First-principles data

Calculations on CrTaC2 (P4/mmm) with rSCAN yield an E_f of -0.3 eV/atom.

Calculations on Cu3CoN (R3m) with revTPSS (remark: doubtful: it includes the strain energy of another functional's geometry) yield an E_f of 0.6 eV/atom.

Calculations on HfWSSe3 (P3m1) with DFT-LDA (remark: doubtful: it includes the strain energy of another functional's geometry) yield an E_f of -0.9 eV/atom.

Calculations on MgPbSSe (R3m) with GGA-PBE yield an E_f of -0.9 eV/atom.

With r²SCAN+D3(BJ), we obtain for InTe (C2/m) (remark: doubtful: it includes the strain energy of another functional's geometry) an E_f of -0.4 eV/atom. When InTe (I4/mcm) is measured, the formation enthalpy is -17.2 kcal/mol (298 K).

With GGA-PBEsol, we obtain for Hg3SSeTe (Imm2) an E_f of -0.1 eV/atom.

With GGA-PBE, we obtain for IrCu4Al7 (Pmmm) an E_f of -0.2 eV/atom.

Calculations on Ca2AuScO4 (P4/mmm) with GGA-PBE yield an E_f of -2.1 eV/atom.

With GGA-PBEsol, we obtain for NiAg (R-3m) (remark: doubtful: it includes the strain energy of another functional's geometry) an E_f of 0.3 eV/atom.

With GGA-PBE, we obtain for NdCo2GaAl2 (Cmcm) an E_f of -0.5 eV/atom.

With MACE-MPA-0 (machine-learned potential), we obtain for Zr3SiO8 (Cmmm) an E_f of -3.2 eV/atom.

Calculations on Au2Cu2InBi (I4mm) with DFT-LDA (remark: doubtful: it includes the strain energy of another functional's geometry) yield an E_f of -0.1 eV/atom.

Calculations on Sr2NbTiO6 (P4/mmm) with GGA-PBE yield an E_f of -3.1 eV/atom.

With PBE+D3(BJ), we obtain for Sb2Te3 (Pnma) an E_f of -0.1 eV/atom. Experimentally, Sb2Te3 (rhombohedral, R-3m) has a formation enthalpy of -56.5 kJ/mol (298 K).

Calculations on β-Si3N4 (starting from the P63 structure) with PBE+D3(BJ) (remark: doubtful: it includes the strain energy of another functional's geometry) yield an E_f of -1.3 eV/atom. Experimentally, it has a formation enthalpy of -828 kJ/mol (powder, 298.15 K, fluorine combustion calorimetry).

With GGA-PBEsol, we obtain for Na2YTe2F (Cmmm) an E_f of -1.7 eV/atom.